Calculated properties

MACE-MPA-0 (machine-learned potential) gives KTaO3 (potassium tantalum oxide) [Pm-3m] a formation enthalpy of -2.8 eV atom⁻¹. In the lab, KTaO3 (Pm-3m) shows a formation enthalpy of -1408 kJ/mol (perovskite, powder, calorimetry).